DFT results

BaAg2Sn2 (Fmmm); hybrid DFT (HSE06); volume 27.2 Å³ per atom [experimental value: BaAg2Sn2 (I4/mmm): volume 26.26 Å³/atom (diffraction)]
Ni2Zn2Ge (P-3m1); DFT-PBEsol; density of states within about 0.2 eV of the Fermi level 0.433 states/eV per atom; shear modulus (Hill average) 59.44 GPa; Young's modulus (Hill average) 156.3 GPa; elastic constant C11 228.9 GPa; elastic constant C12 118.0 GPa; elastic constant C13 83.17 GPa
Sn2PbSiO8 (Cmmm); DFT-PBEsol (remark: without LO-TO splitting); top optical phonon 756 cm⁻¹
PtSnTe3S (P3m1, No. 156), -0.5% uniaxial strain along [11-20]; r²SCAN+D3(BJ); lowest optical phonon at the zone centre (negative if imaginary) 27.19 cm⁻¹